First-principles data

compound	symmetry	case	expt.	functional	remark	result
C10H10O2S2	C2/c	+1.5% biaxial strain in the (010) plane	-	r2SCAN+rVV10	-	orientationally averaged effective hole mass (harmonic average) 3.339 m_e; energy difference ΔE with respect to the unstrained lattice 0.464 meV/atom; mean biaxial stress (tension positive) 0.445 GPa
magnesium ditantalate (MgTa2O6)	#136	uniaxial strain ε = +3% along [110]	-	DFT-PBEsol	-	orientationally averaged effective hole mass (harmonic average) 2.235 m_e; energy difference ΔE with respect to the unstrained lattice 10.74 meV/atom; longitudinal stress in uniaxial tension (+) or compression (−) 9.846 GPa
MoTa7	#139	ε_biax = +0.5% in the (001) plane	-	DFT-r2SCAN	-	density of states within about 0.2 eV of the Fermi energy 1.145 states/eV per atom; energy difference ΔE with respect to the unstrained lattice 0.526 meV/atom; mean biaxial stress (tension positive) 1.081 GPa
MgBi2O4	C2/m	-	-	HISS	-	calculated minimum direct energy gap 3.833 eV; orientationally averaged effective hole mass (harmonic average) 1.217 m_e
AcLi3As2	#164	-	-	DFT-r2SCAN	-	volume per atom 20.5 Å3/atom
CsAsS3	Immm	-	-	mBJ	-	orientationally averaged effective hole mass (harmonic average) 1.965 m_e
WCo4NiSi9	R3m	-	-	MACE-MPA-0 (machine-learned potential)	-	bulk elastic modulus 183 GPa
CdHgZnTe3	P3m1	-	-	DFT-PBEsol	-	enthalpy of formation -0.29 eV atom⁻¹
VTaCuO6	#2	P-1-type order, 33% pairs of dissimilar atoms	-	DFT-PBEsol	not the ground state	volume per atom 11.6 Å3/atom
LiCaAs	#187	-	-	DFT-PBEsol	without LO-TO splitting	highest phonon wavenumber at q = 0 (without LO–TO splitting) 454 cm⁻¹
YPtMn	Pmma	-	-	DFT (LDA)	not the ground state	net magnetization 0.35 Bohr magnetons per atom
MgCs2I4	#11	-	-	RS-DDH	-	calculated minimum direct energy gap 5.748 eV
CaSnS2	Fd-3m	-	-	DFT (LDA)	doubtful: it includes the strain energy of another functional's geometry	enthalpy of formation -1.53 eV atom⁻¹
Zn3Ag7	#12	ε_biax = -3% in the (001) plane	-	DFT-HSE06	-	volume per atom 16.5 Å3/atom
CrNbSe5	#11	-	-	rev-vdW-DF2	-	a 9.150 Å; lattice parameter b 3.512 Å; unit cell dimension c 10.32 Å; density 5.997 g/cm^3; average nearest-neighbour interatomic distance 2.492 Å; β (conventional cell) 115.7 degrees
Al5IrPdSr	#44	-	-	r2SCAN+rVV10	-	volume per atom 18.8 Å3/atom
Cu2CdSiS2Se2	C2	-	-	PBE0	-	calculated minimum direct energy gap 2.559 eV
ZnIr2Fe	#123	ε_biax = +1% in the (001) plane	-	r2SCAN+SOC	-	net magnetization 0.00 Bohr magnetons per atom
Cu3ScAl2Se6	C2	-	-	r2SCAN+D3(BJ)	-	volume per atom 21.9 Å3/atom
TiLi2Br6	#162	-	-	rev-vdW-DF2	-	density 3.964 g/cm^3; average nearest-neighbour interatomic distance 2.563 Å; a 6.532 Å; unit cell dimension c 6.136 Å; mean Ti-site bond distance (CN = 6) 2.528 Å
CdPbF4	#123	-	-	DFT-r2SCAN	-	CBM effective mass 0.48 m_e
AsAlNSb	#156	lattice fixed to that of InAlNSb	-	BEEF-vdW	-	density of states within about 0.2 eV of the Fermi energy 0.325 states/eV per atom
Sn2AuCu9	#123	-	-	DFT-r2SCAN	-	enthalpy of formation 0.04 eV atom⁻¹
Hg2Cd3Se3Te2	Cm	on the lattice of Hg2Zn3Se3Te2	-	DFT-PBEsol	-	calculated Eg 0.00 eV
K2CaMnV2O8	P-3m1	-	-	DFT-HSE06	-	volume per atom 14.0 Å3/atom
Sc2Bi2Sb2Te9	Cm	-	-	PET-MAD-S 1.6+D3(BJ) (machine-learned potential)	without LO-TO splitting	highest phonon wavenumber at q = 0 (without LO–TO splitting) 220 cm⁻¹
In5CuNi2	#44	P = 16 GPa	-	r2SCAN+rVV10	-	density of states within about 0.2 eV of the Fermi energy 0.321 states/eV per atom
pyrite-type GeN2	-	uniaxial strain ε = -3% along [111]	-	PBEsol+D3(BJ)	-	orientationally averaged effective hole mass (harmonic average) 0.472 m_e
copper(II) oxide (CuO)	#160	-	-	vdW-DF-cx	-	density of states within about 0.2 eV of the Fermi energy 1.154 states/eV per atom
W2TiZrC3	#8	-	-	DFT-r2SCAN	-	density 10.55 g/cm^3; average nearest-neighbour interatomic distance 2.119 Å; a 10.47 Å; lattice parameter b 3.134 Å; unit cell dimension c 5.361 Å; β (conventional cell) 103.8 degrees
caesium auride (CsAu)	#221	-	volume = 38.71 Å³/atom (diffraction)	PET-OMat-S+D3(BJ) (machine-learned potential)	-	volume per atom 38.2 Å3/atom
CuMg7O8	#166	P = 10 GPa	-	DFT-r2SCAN	-	density of states within about 0.4 eV of the Fermi energy 0.160 states/eV per atom; spin polarisation near the Fermi level -99.98 %; largest local spin magnetic moment μ_spin 0.650 μB